Calculations on Be1 Hg1 S2 (P-4m2, #115) (-2.25% uniaxial strain along [001]) with DFT (PBEsol) yield an energy relative to the unstrained cell of 1.949 meV/atom and a uniaxial stress, positive in tension of -1.398 GPa.
Calculations on CsInSe2 (C2/c) with r2SCAN meta-GGA yield a volume of 38.5 Å³ per atom.
With HSE06 hybrid DFT, we obtain for O1 Rb6 Te2 (P-3m1, #164) a calculated band gap of 2.45 eV.
Measurements on Ga0.25Al0.75N (alloy, wurtzite, P63mc) find a band gap of 5.25 eV (film, 300 K, deep-UV photoluminescence). Calculations on ordered Ga0.25Al0.75N (Cm, #8) (-1% biaxial strain in the (001) plane) with r2SCAN+D3(BJ) yield a calculated smallest direct gap of 4.213 eV.
With PET-MAD-S 1.6 (machine-learned potential), we obtain for ordered Zn0.2Hg0.8Te (R3m, #160) an energy of formation of -0.28 eV per atom.
With N12, we obtain for Cd3 S1 Sn1 Te3 (Pm, #6) a density of states within about 0.2 eV of the Fermi level of 0.185 states/eV per atom.
Experiment gives BaFeO3 (R3m) a volume of 13.08 Å³/atom (293 K, diffraction). Calculations on cubic BaFeO3 with r2SCAN meta-GGA yield a volume of 12.2 Å³ per atom.
Calculations on Ge1 Mg1 O6 Sc2 (R-3, #148) with DFT (PBEsol) yield a lowest optical phonon at the zone centre (negative if imaginary) of 229.0 cm⁻¹, a mean electronic relative permittivity of 4.295, a mean lattice thermal conductivity at 300 K of 10.80 W/(m K), a lattice thermal conductivity across the c axis at 300 K of 11.46 W/(m K), a lattice thermal conductivity along the c axis at 300 K of 9.493 W/(m K) and a mean lattice thermal conductivity at 300 K with a single isotope of each element of 10.88 W/(m K).
With r2SCAN meta-GGA, we obtain for Nb1 O10 P2 Ta1 (Amm2, #38) a lowest optical phonon at the zone centre (negative if imaginary) of 29.17 cm⁻¹, a mean electronic relative permittivity of 3.502 and a long-wavelength refractive index (mean over directions) of 1.871.
Calculations on RbGaCl3 (C2/m) with r2SCAN+D3(BJ)-ATM (remark: doubtful: it includes the strain energy of another functional's geometry) yield an energy of formation of -1.76 eV per atom.
Calculations on Cd6 S1 Te5 (C2/m, #12) with DFT (PBEsol) yield a calculated band gap of 0.00 eV.
Calculations on Ba1 Ga5 (P6/mmm, #191) with HSE06 hybrid DFT (remark: without LO-TO splitting) yield a top optical phonon of 159 cm⁻¹.
With HSE06 hybrid DFT, we obtain for In4AlGaN6 (Pm) a calculated smallest direct gap of 1.255 eV.
Calculations on Al3 Ga2 Ir1 Sc3 (P-62m, #189) with DFT (PBEsol) yield a bulk modulus of 110 GPa.
As measured, K1 Sb1 Sn1 (P63mc) has an optical gap of 0.54 eV (from a Tauc plot for an indirect gap, at an unstated temperature, by diffuse reflectance). Calculations on K1 Sb1 Sn1 (R3m, #160) with HSE12s yield a calculated band gap of 0.78 eV.
Calculations on Br4 Rb2 S1 (I4/mmm, #139) with DFT-LDA yield a lowest optical phonon at the zone centre (negative if imaginary) of 21.86 cm⁻¹.
Calculations on Ni3 Si2 Sr1 (P6/mmm, #191) with DFT (PBEsol) yield an elastic constant C33 of 245.7 GPa, an elastic constant C44 of 86.79 GPa, a Drude plasma energy (mean over directions) of 5.158 eV, a Drude plasma energy (in the basal plane) of 4.075 eV, a Drude plasma energy (along c) of 6.826 eV and a resistivity times mean free path, ρλ (mean over directions) of 9.705 10⁻¹⁶ Ω m².
With DFT (PBEsol), we obtain for Ga1 Ir2 Mg1 (P4/mmm, #123) (+1.5% biaxial strain in the (100) plane) a density of states within about 0.2 eV of the Fermi level of 0.308 states/eV per atom, a mean Fermi velocity of 8.012 10⁵ m/s, an energy relative to the unstrained cell of 7.091 meV/atom and a mean in-plane stress, positive in tension of 5.311 GPa.
Calculations on C1 Ge4 Sn3 (P3m1, #156) with HSE03 yield a calculated band gap of 0.00 eV.
Experiment gives MgGeO3 (R-3) a volume of 9.67 Å³/atom (diffraction). With rigid-ion Morse (force field), we obtain for ilmenite-type MgGeO3 (R-3, #148) a volume of 9.9 Å³ per atom.
Calculations on Mo1 Pt1 S2 Se2 (P-6m2, #187) with BEEF-vdW (remark: doubtful: it relaxed to a cell whose proportions differ from the given one's by over 8%) yield a density of states within about 0.2 eV of the Fermi level of 0.458 states/eV per atom.
With MACE-MPA-0+D3(BJ) (machine-learned potential), we obtain for Ag1 Al1 S4 Sn1 (I-4, #82) a shear modulus (Hill average) of 15.84 GPa, a Young's modulus (Hill average) of 41.62 GPa, an elastic constant C11 of 52.56 GPa, an elastic constant C12 of 24.39 GPa, an elastic constant C13 of 33.66 GPa and an elastic constant C33 of 47.38 GPa.
With r2SCAN meta-GGA, we obtain for Hg1 Mg4 S1 Te4 (R3m, #160) a volume of 31.8 Å³ per atom.
Calculations on Hf1 P2 (P6/mmm, #191) with PET-OMAD-S (machine-learned potential) yield a lowest optical phonon at the zone centre (negative if imaginary) of 75.06 cm⁻¹.